Simulation summary

crystal; symmetry; case; functional; result; measured
O9Pb3SnTi2; Cm, monoclinic; -; DFT-PBE; "minimum first-shell coordination distance d_min of Ti 1.735 Å; longest center-to-vertex distance in the Ti coordination polyhedron 1.740 Å"; -
Pd3Ge2; P-6m2; -; DFT (LDA); N(E) within ~0.2 eV of E_F 0.506 states/eV per atom; -
GaHgO6Sn2; R3, rhombohedral; +2% biaxial strain in the (0001) plane; CHGNet 0.3.0 (machine-learned potential); "strain energy 6.580 meV per atom; average in-plane normal stress (+ tensile, − compressive) 4.099 GPa"; -
InGa2P3; I-4m2; -; DFT-PBE; mean atomic volume 22.8 Å3/atom; -
MoAl12; Im-3; -2% uniaxial strain along [111]; SevenNet-0 (machine-learned potential); mean atomic volume 16.7 Å3/atom; -
MoTe4W; -; sheet, -2.4% biaxial strain in its plane; CHGNet 0.3.0 (machine-learned potential); "strain energy 10.43 meV per atom; mean in-plane 2D stress (positive = tensile) -1.685 N/m"; -
corundum-type Mg4Ta2O9; P-3c1; -; DFT-PBEsol; average electron effective mass 1.11 m_0; -
AlGa2N3; P3m1, trigonal; -; HSE06@PBE; calculated energy band gap 3.84 eV; AlGa2N3 (alloy, P63mc): band gap = 4.09 eV (film, photoluminescence peak)